Simulation summary

AM05 predicts that PbAl2HfO6 [I-42m] has a calculated band gap of 2.4 eV. DFT (LDA) gives trigonal ordered Ga₀.₅Al₀.₅As [P3m1] a calculated band gap of 0.8 eV. DFT-PBEsol gives orthorhombic Re₃Co₅ [Pmm2] (+1.2% biaxial strain in the (010) plane) a cell volume per atom of 12 Å³/atom. DFT-PBEsol predicts that trigonal ordered Nb₀.₅Ta₀.₅N [P3̄m1] (on the lattice of HfTaN2) (remark: doubtful: the average over energy may be far from the value at the Fermi level itself, and can even change the other way) has an average DOS within approximately ±0.2 eV of the Fermi level of 0.342 states/eV per atom. Experiment gives unstrained LiTaO3 (R3c) a band gap of 4.7 eV. HSE06@PBE gives ferroelectric lithium metatantalate (-0.8% uniaxial strain along [0001]) a calculated band gap of 5.7 eV. DFT-PBEsol predicts that cubic CdNi₃O₄ [Pm3̄m] (+1% uniaxial strain along [111]) (remark: doubtful) has an average DOS within approximately ±0.2 eV of the Fermi level of 0.845 states/eV per atom, a DOS spin polarization near EF of -13.80 %, a largest on-site spin moment of 0.439 μB and a strain energy Es of 0.282 meV/atom. DFT-PBE gives a nanosheet of ScSbTe₃ an ionization energy of 5.3 eV. SevenNet-l3i5+D3(BJ) (machine-learned potential) predicts that cubic ordered Ba₀.₈₇₅Ca₀.₁₂₅SnO₃ [Pm3̄m] has a lowest optical-branch frequency at the BZ center (negative for an imaginary mode) of -90.83 cm⁻¹. DFT (LDA) predicts that MoN [P63/mmc] (+1.6% uniaxial strain along [0001]) has an average DOS within approximately ±0.2 eV of the Fermi level of 0.389 states/eV per atom, a strain energy Es of 5.989 meV/atom and a tension-positive uniaxial stress of 11.81 GPa. DFT-r2SCAN predicts that tetragonal Na₂SrSiS₄ [P4̄2₁m] has a ΔE vs. I4̄2m order of 83.80 meV/atom. DFT-PBE gives orthorhombic NbRu₃O₈ [Cmmm] (at 4 GPa) a cell volume per atom of 11 Å³/atom. r²SCAN+D3(BJ) predicts that hexagonal GaBNAs [P6̄m2] (on the lattice of AlBNAs) (remark: without LO-TO splitting) has a top zone-centre optical mode of 973 cm⁻¹. DFT-PBE gives rhombohedral magnesium aluminum oxide [R3m] (-1.5% biaxial strain in the (0001) plane) an effective mass of electrons of 0.38 m_e. DFT-PBEsol predicts that half-Heusler ScPtSb has a cell volume per atom of 21 Å³/atom. DFT-PBEsol gives tetragonal TaNiSi₂ [I4/mmm] (at 7.5 GPa) an average DOS within approximately ±0.2 eV of the Fermi level of 0.715 states/eV per atom and a mean Fermi velocity ⟨vF⟩ of 3.106 10⁵ m/s. DFT-PBEsol predicts that hexagonal ordered Hf₀.₅Ti₀.₅Ni₃ [P6̄m2] (remark: doubtful) has an average DOS within approximately ±0.2 eV of the Fermi level of 0.251 states/eV per atom. DFT-r2SCAN gives hexagonal ThAu₂ [P6/mmm] (at 4.5 GPa) a relative volume change of -3.663 %. HSE06@PBE gives tetragonal ordered Ba₀.₅Ca₀.₅HfO₃ [P4/mmm] (on the lattice of SrCaHf2O6) a calculated direct band gap of 5.577 eV. MS2 gives ZrGeO4 [Pmn21] (remark: doubtful: it includes the strain energy of another functional's geometry) a heat of formation of -2.6 eV per atom. As measured, NaSi (C2/c) has a = 12.154, b = 6.545, c = 11.132 Å (293 K, X-ray diffraction, on the paper's own axes). DFT-PBEsol gives monoclinic sodium monosilicide [C2/c] a lattice parameter a of 11.93 angstrom, a b of 6.403 angstrom, a c-axis length of 10.93 angstrom, a calculated density of 1.831 g/cm^3, a nearest-neighbor distance averaged over all atoms of 2.658 angstrom and an angle between the a and c axes of the conventional cell of 117.3 °. r²SCAN+rVV10 gives Pb2Sb2O5 [P-3m1] (remark: doubtful: it includes the strain energy of another functional's geometry) a heat of formation of -1.0 eV per atom. optB88-vdW gives Re3MoS4Se4 [Pm] an average DOS within approximately ±0.4 eV of the Fermi level of 0.378 states/eV per atom. WC predicts that MgTiO3 [R3m] has an effective mass of electrons of 0.44 m_e. DFT-PBEsol gives tetragonal Sr₂Mn₂ZnAs₃ [I4mm] (remark: not the ground state) a cell volume per atom of 21 Å³/atom.